Calculated properties

hexagonal ScI₃O₉ (P6₃, hexagonal) was studied in DFT-r2SCAN, where its long-wavelength refractive index (mean over directions) equals 1.905 and its birefringence (extraordinary less ordinary index) equals -0.160. Experiment gives it a size of the birefringence of 0.219 (at 546 nm).
Within DFT-PBEsol, monoclinic Al₄Y₃N₇ (C2/m, monoclinic) is found to have a hole mass (harmonic mean over directions) of 0.595 m_e.
anhydrite (calcium sulfate) (+0.8% strain applied along the [100] axis) was studied in HSE06@PBE, where its calculated smallest direct gap equals 8.603 eV.
AlF3 (Pm-3m) (+2% biaxial strain in the (001) plane, other dimensions held) was studied in HSE06@PBE, where its calculated smallest direct gap equals 10.53 eV. In the lab, unstrained AlF3 (R-3c) shows a band gap of 11.0 eV (approximate value).
triclinic SnAgF₆ (P1̄, triclinic) (-1.5% (001) biaxial strain) was studied in DFT (LDA), where its lattice constant a equals 4.815 Å, its lattice constant b equals 4.935 Å, its lattice constant c equals 5.624 Å, its density equals 5.373 g/cm³, its mean distance to the nearest neighbour equals 1.985 Å and its shortest distance from Ag to its first shell of neighbours equals 2.075 Å. Experiment gives SnAgF6 (P-1) a = 5.204, b = 5.253, c = 5.632 Å (powder, on the paper's own axes).
trigonal GaInSe₂ (P3̄m1, trigonal) was studied in PBE+D3(BJ), where its lattice constant a equals 3.893 Å, its lattice constant c equals 16.41 Å, its density equals 5.279 g/cm³, its mean distance to the nearest neighbour equals 2.572 Å, its shortest distance from Ga to its first shell of neighbours equals 2.517 Å and its longest distance from Ga to its first shell of neighbours equals 2.623 Å.
Within GFN1-xTB (tight binding), trigonal Ge₂Si (P3̄m1, trigonal) is found to have a lowest optical phonon at the zone centre (negative if imaginary) of 54.56 cm⁻¹.
Within DFT-PBE, LuCu2InO4 (P-3m1) (remark: without LO-TO splitting) is found to have a highest zone-center phonon of 700 cm⁻¹.
Within CHGNet 0.3.0 (machine-learned potential), zeta-niobium pentoxide (-1% strain applied along the [010] axis) is found to have a volume of 12.8 Å³ per atom. Experiment gives unstrained Nb2O5 (C2/c) a volume of 11.91 Å³/atom (diffraction).
Within DFT-r2SCAN, orthorhombic PtRu₃ (Pmm2, orthorhombic) (+1.6% strain applied along the [010] axis) is found to have a calculated band gap of 0.00 eV.
Within DFT-PBE, monoclinic Ge₂HfN₄ (Pm, monoclinic) is found to have a calculated smallest direct gap of 1.490 eV.
rhombohedral CrY₂CaO₆ (R3̄, rhombohedral) was studied in DFT-PBE, where its density of states within about 0.2 eV of the Fermi level equals 0.564 states/eV per atom, its spin polarisation near the Fermi level equals 100 % and its largest spin moment on one atom equals 1.780 μB.